Simulation summary

PET-MAD-S 1.6 (machine-learned potential) predicts that the lithium beryllium arsenide LiBeAs (No. 186) has a volume of 13.4 Å3/atom. In experiments on LiBeAs (P4/nmm), the volume is 14.57 Å³/atom (diffraction).